Computed values

When a (11-20)-oriented surface of TiCaO2Te (No. 156) (5.5 Å film) is calculated with r2SCAN, the EA is 3.50 eV. We ran r2SCAN+rVV10 on a 2D form of GeBi2Te4 (No. 160) (2 layers) (remark: doubtful) and found that its EA is 4.17 eV. When a (010)-oriented surface of ordered In0.8Al0.2As (No. 8) (4.3 Å film) is calculated with PBE, the γ_surf is 0.40 J/m². When a (100)-oriented surface of Bi2O2Se (No. 139) (5.8 Å film) is calculated with PW91, the vacuum work function is 4.24 eV. We ran PET-MAD-S 1.6 (machine-learned potential) on a (11-20)-oriented surface of Al2GaIn2P5 (No. 160) (8.0 Å film) and found that its γ_surf is 0.80 J/m². When Si2GeO6 (No. 21) is calculated with PBEsol, the mass per unit volume is 2.832 g/cc, the mean nearest-neighbor separation is 1.630 angstrom, the lattice parameter a is 5.143 angstrom, the b lattice parameter is 9.045 angstrom, the c-axis length is 5.667 angstrom and the mean separation ⟨d⟩ between silicon and its 4 closest neighbors is 1.617 angstrom. We ran HSE06@PBE on the (001) surface of monoclinic GaAlO3 (C2/m) (22.0 Å film) and found that its calculated Eg is 3.49 eV. As measured, GaAlO3 (alloy, R-3c) has a band gap of 6.45 eV (film, XPS energy-loss onset). When Zn at the Al position in AlGaYN3 (No. 8) (1 in 6) is calculated with r2SCAN, the total spin moment per cell is 1 μB and the highest spin moment of any atom is 0.269 μB.